First-principles data

compound & symmetry & system & method & remark & result & expt. \\
\hline
BiInO3 & R3c & - & GGA-PBEsol & - & elastic constant C33 123.2 GPa; elastic constant C44 39.02 GPa; Poisson's ratio (Hill average) 0.343; longitudinal speed of sound in a polycrystal 4.240 km/s; transverse speed of sound in a polycrystal 2.074 km/s; elastic Debye temperature 285.4 K & - \\
α-Bi2Se3 & - & -1.5% uniaxial deformation along [0001] & HSE06+D3(BJ) & - & volume 27.1 Å³ per atom & unstrained Bi2Se3 (R-3m): volume = 28.38 Å³/atom (diffraction) \\
ScBiS2 & C2/c & -1.6% uniaxial deformation along [010] & r²SCAN & - & volume 24.6 Å³ per atom & - \\
Ta8Cu & I4/mmm & - & PET-OMat-S (machine-learned potential) & without LO-TO splitting & top optical phonon 160 cm⁻¹ & - \\
Y4SbS3 & I4/mmm & - & r²SCAN & - & energy of formation -2.00 eV per atom & - \\
V3Nb5 & P4/mmm & - & r²SCAN & - & density of states within about 0.2 eV of the Fermi level 1.604 states/eV per atom & - \\
YNi2Zn3 & P6/mmm & - & SevenNet-l3i5 (machine-learned potential) & - & volume 15.7 Å³ per atom & - \\
SrSnSe2 & R-3m & - & DFT-LDA & without LO-TO splitting & top optical phonon 159 cm⁻¹ & - \\
MgTl2O2 & R-3m & - & r²SCAN+D3(BJ) & - & mean electron mass 0.33 electron masses & - \\
RbKCd2P2 & P-3m1 & - & r²SCAN & - & lowest optical phonon at the zone centre (negative if imaginary) 48.35 cm⁻¹; mean lattice thermal conductivity at 300 K 2.346 W/(m K); lattice thermal conductivity across the c axis at 300 K 3.040 W/(m K); lattice thermal conductivity along the c axis at 300 K 0.959 W/(m K); mean lattice thermal conductivity at 300 K with a single isotope of each element 2.382 W/(m K) & - \\
In4AlAs2Bi3 & Imm2 & - & r²SCAN+rVV10+SOC & doubtful: it includes the strain energy of another functional's geometry & energy of formation -0.12 eV per atom & - \\
ScCdNi4 & F-43m & -2% uniaxial deformation along [001] & GGA-PBEsol & without LO-TO splitting & top optical phonon 360 cm⁻¹ & - \\
CaCdOSe & P63mc & - & MACE-MPA-0+D3(BJ) (machine-learned potential) & - & lowest optical phonon at the zone centre (negative if imaginary) 42.28 cm⁻¹ & - \\
CsSbTe2 & R-3m & - & PBEsol on HSE06 bands + spin-orbit coupling & - & electron mobility at 300 K (mean over directions) 200.4 cm²/(V s); electron mobility at 300 K (in the basal plane) 273.5 cm²/(V s); electron mobility at 300 K (along c) 54.09 cm²/(V s); hole mobility at 300 K (mean over directions) 10.35 cm²/(V s); hole mobility at 300 K (in the basal plane) 13.80 cm²/(V s); hole mobility at 300 K (along c) 3.442 cm²/(V s) & - \\
Co2AgAl2 & C2/m & - & DFT-LDA & - & net moment 0.42 μB per atom & - \\
cubic TiAl3 & - & - & HSE03 & - & density of states within about 0.2 eV of the Fermi level 0.520 states/eV per atom; mean Fermi velocity 5.600 10⁵ m/s & - \\
ScGeSbSe4 & R3m & - & rVV10 & - & elastic constant C33 47.19 GPa; elastic constant C44 24.12 GPa; Poisson's ratio (Hill average) 0.255 & - \\
KAlGeO4 & I-4 & - & r²SCAN+D3(BJ)-ATM & - & lowest optical phonon at the zone centre (negative if imaginary) 105.4 cm⁻¹; mean electronic relative permittivity 2.432; long-wavelength refractive index (mean over directions) 1.559; birefringence (extraordinary less ordinary index) -0.009 & - \\
Ru3Ir & Pmm2 & - & DFT-LDA & - & density of states within about 0.2 eV of the Fermi level 0.788 states/eV per atom; energy relative to the P63/mmc structure 7.23 meV/atom & - \\
MgZrPdZn & F-43m & - & HSEsol+SOC & - & density of states within about 0.2 eV of the Fermi level 0.392 states/eV per atom; mean Fermi velocity 4.918 10⁵ m/s & - \\
ZrTi3N4 & Pmmm & - & LDA (VWN) & - & calculated band gap 0.00 eV & - \\
ferroelectric orthorhombic HfO2 & - & - & PBEsol0 & - & calculated smallest direct gap 7.104 eV & HfO2 (monoclinic, P21/c): smallest direct gap = 5.61 eV (powder, 300 K, diffuse reflectance) \\
Ba2Ru2RhAuB4 & C222 & - & GGA-PBEsol & - & energy of formation -0.27 eV per atom & - \\
YInCO & R-3m & - & SOGGA & - & hole mass (harmonic mean over directions) 0.250 m_e & - \\